DFT results

formula, space group, case, theory, remark, formation enthalpy [eV atom⁻¹], lab value
trigonal Li6TiMn2F18, "P-3m1, trigonal", -, PBE+U, -, -3.1, -
rhombohedral ordered AlP0.4As0.6, "R3m, rhombohedral", -, optB88-vdW, doubtful: it includes the strain energy of another functional's geometry, -0.6, -
monoclinic YScAl2O6, "P2_1/c, monoclinic", -, SevenNet-0+D3(BJ) (machine-learned potential), -, -3.2, -
rock-salt zirconium monocarbide, "Fm-3m, cubic", -, revPBE, -, -0.9, formation enthalpy -47.7 kcal/mol (298 K)
rhombohedral ordered AlSb0.5As0.5, "R3m, rhombohedral", -, PBE, -, -0.3, -
monoclinic Sc2Ga3Al3N8, "Pm, monoclinic", -, PBE, doubtful: it includes the strain energy of another functional's geometry, -1.1, -
rhombohedral SnGe2Pb2, "R3m, rhombohedral", -, PET-OMAD-S (machine-learned potential), -, 0.2, -
WSnTe4, P-6m2, -, rev-vdW-DF2, -, 0.0, -
monoclinic YScInN3, "Pm, monoclinic", -, MACE-MPA-0 (machine-learned potential), -, -1.1, -
tetragonal Na4MgAu, "I422, tetragonal", -, PBE, -, -0.1, -
trigonal lithium metaborate, "P3m1, trigonal", -, LDA, -, -2.4, LiBO2 (P21/c): formation enthalpy -1032.2 kJ/mol (298.15 K)
B1 hafnium mononitride, -, -, PBE+SOC, -, -1.9, "formation enthalpy -88.2 kcal/mol, or -1.91 eV/atom (B1, 298 K)"
hexagonal Cs2Zn3N2Se, "P6/mmm, hexagonal", -, PBE, -, -0.2, -
trigonal Hg2AsCl, "P3m1, trigonal", -, PBE+D3(BJ), -, -0.1, -
monoclinic Hf4Zr2NbN7, "C2/m, monoclinic", -, LDA, doubtful: it includes the strain energy of another functional's geometry, -2.1, -
trigonal CaCdSnH2, "P3m1, trigonal", -, PBE, doubtful: it includes the strain energy of another functional's geometry, -0.2, -
hexagonal LiHgSi12, "P6/mmm, hexagonal", -, r2SCAN, -, 0.5, -
Hg2ZnSe3, C2, -, PET-OMat-S (machine-learned potential), -, -0.3, -
RbLaSn2O6, P4/mmm, -, r2SCAN+D3(BJ), doubtful: it includes the strain energy of another functional's geometry, -2.4, -
rhombohedral ordered Ge0.375Si0.625, "R3m, rhombohedral", -, LDA, doubtful: it includes the strain energy of another functional's geometry, 0.0, -
rhombohedral Sc2GaAlO6, "R3, rhombohedral", -, LDA, -, -3.3, -
hexagonal FeBC, "P-6m2, hexagonal", -, PBEsol, doubtful: it includes the strain energy of another functional's geometry, 0.2, -
beta-silicon nitride, -, relaxed from P63, vdW-DF-cx, -, -1.3, "formation enthalpy -828 kJ/mol (powder, 298.15 K, fluorine combustion calorimetry)"
trigonal ordered Ta2.5Nb2.5N6, "P321, trigonal", -, MACE-MPA-0 (machine-learned potential), -, -1.1, -
MgSn3O4, P4mm, -, optB88-vdW, -, -1.7, -
TiSnS2Se2, P3m1, -, optB88-vdW, doubtful: it includes the strain energy of another functional's geometry, -0.8, -
Ti2NbN3, C2/m, C2/m order with 44% unlike pairs, PBE, -, -1.5, -
NaBaIn3P4, P-43m, -, MS2, doubtful: it includes the strain energy of another functional's geometry, -0.3, -
tetragonal Pb2ZrMnO6, "P4mm, tetragonal", -, PBE+U, -, -2.3, -
Bi8Se3P, P3m1, -, rVV10, -, -0.1, -
Li2SnWS6, R3, -, rSCAN, doubtful: it includes the strain energy of another functional's geometry, -0.7, -
orthorhombic InGa2P2As, "Imm2, orthorhombic", -, PET-OMAD-S (machine-learned potential), -, -0.3, -